Calculated properties

* orthorhombic In<sub>2</sub>Mn<sub>3</sub>Si in Cmmm, orthorhombic: PBEsol (remark: doubtful: the cells may differ in a second way, such as a distortion that only some of them made, so their differences needn't come from the stated change) magnetic moment 1.31 μB/atom
* tetragonal CrCs<sub>2</sub>ClBr<sub>5</sub> in I4mm, tetragonal, spins antiparallel between neighbouring (101) planes: AM05 magnetic moment 0.00 μB/atom
* cubic GaGdO<sub>3</sub> in Pm-3m, cubic, cell parameters taken from LaGaO<sub>3</sub>: HSE06 magnetic moment 1.40 μB/atom
* cubic Fe<sub>13</sub>Ge<sub>3</sub> in Pm-3m, cubic, -1.5% strain applied along the [111] axis: HSE06 magnetic moment 2.34 μB/atom
* V2Ni12Si7 in P-3: r2SCAN magnetic moment 0.27 μB/atom
* cubic Ir<sub>4</sub>Fe<sub>11</sub>Mn in Pm-3m, cubic, (001)-plane biaxial strain: +1.6%, cell clamped out of plane: r2SCAN magnetic moment 2.46 μB/atom
* tetragonal CoNb<sub>3</sub> in P4/mmm, tetragonal: AM05+SOC magnetic moment 0.24 μB/atom
* MnFePtNi5 in Amm2, +3% uniaxial strain along [100]: LDA magnetic moment 1.18 μB/atom
* orthorhombic Ir<sub>2</sub>RbCs<sub>3</sub>Cl<sub>2</sub>Br<sub>10</sub> in Pmm2, orthorhombic, under 8 GPa pressure: HSE12 (remark: doubtful: the run may have ended in a false, metastable or unconverged electronic or spin state) magnetic moment 0.00 μB/atom
* hexagonal Co<sub>3</sub>N, spins antiparallel between neighbouring (0001) planes: PBEsol+SOC magnetic moment 0.00 μB/atom
* tetragonal Sn<sub>2</sub>Tl<sub>4</sub>FeSc<sub>2</sub> in I4/mmm, tetragonal: PBEsol+SOC magnetic moment 0.11 μB/atom
* FeCo2Ge in P4/mmm, -1.6% biaxial strain in the (001) plane: r2SCAN magnetic moment 1.44 μB/atom; vs experiment: unstrained FeCo2Ge (Fm-3m): saturation moment per atom 1.498 μB (polycrystal, saturation magnetization)
* TaCo4Au in F-43m: r2SCAN (remark: doubtful) magnetic moment 0.99 μB/atom
* monoclinic CrMo<sub>5</sub>N<sub>6</sub> in C2/m, monoclinic: PBEsol magnetic moment 0.25 μB/atom
* FeAu7 in Fm-3m: r2SCAN magnetic moment 0.41 μB/atom
* trigonal CuCoRhIr in P3m1, trigonal, FM configuration: PBEsol (remark: doubtful) magnetic moment 0.67 μB/atom
* rhombohedral ZrMnY<sub>2</sub>S<sub>6</sub> in R3, rhombohedral: PBEsol magnetic moment 0.50 μB/atom
* Ca2NiN2 in I4/mmm, +1.2% shear strain between [001] and [110]: mBEEF magnetic moment 0.00 μB/atom
* tetragonal Al<sub>2</sub>CoIr<sub>2</sub>FeZr<sub>2</sub> in P-4m2, tetragonal, +1.5% strain applied along the [001] axis: r2SCAN (remark: doubtful: the cells may be in different spin or electronic states, so their differences needn't come from the stated change) magnetic moment 0.08 μB/atom
* HfMnCoPt in Pmmm, -1% biaxial strain in the (001) plane: PBEsol magnetic moment 0.94 μB/atom
* triclinic WZn<sub>2</sub>MnO<sub>6</sub> in P1, triclinic, magnetic ordering: 120° spiral: PBEsol+U magnetic moment 0.00 μB/atom
* tetragonal Al<sub>2</sub>Fe<sub>3</sub>Ti in P4/mmm, tetragonal, -3.6% (001) biaxial strain: MN15-L (remark: doubtful) magnetic moment 0.74 μB/atom
* tetragonal In<sub>3</sub>Rh<sub>2</sub>Fe in P4/mmm, tetragonal: PBEsol (remark: not the ground state) magnetic moment 0.35 μB/atom
* trigonal Mo<sub>2</sub>VPt<sub>2</sub>Se<sub>10</sub> in P-3m1, trigonal: HSE06 magnetic moment 0.07 μB/atom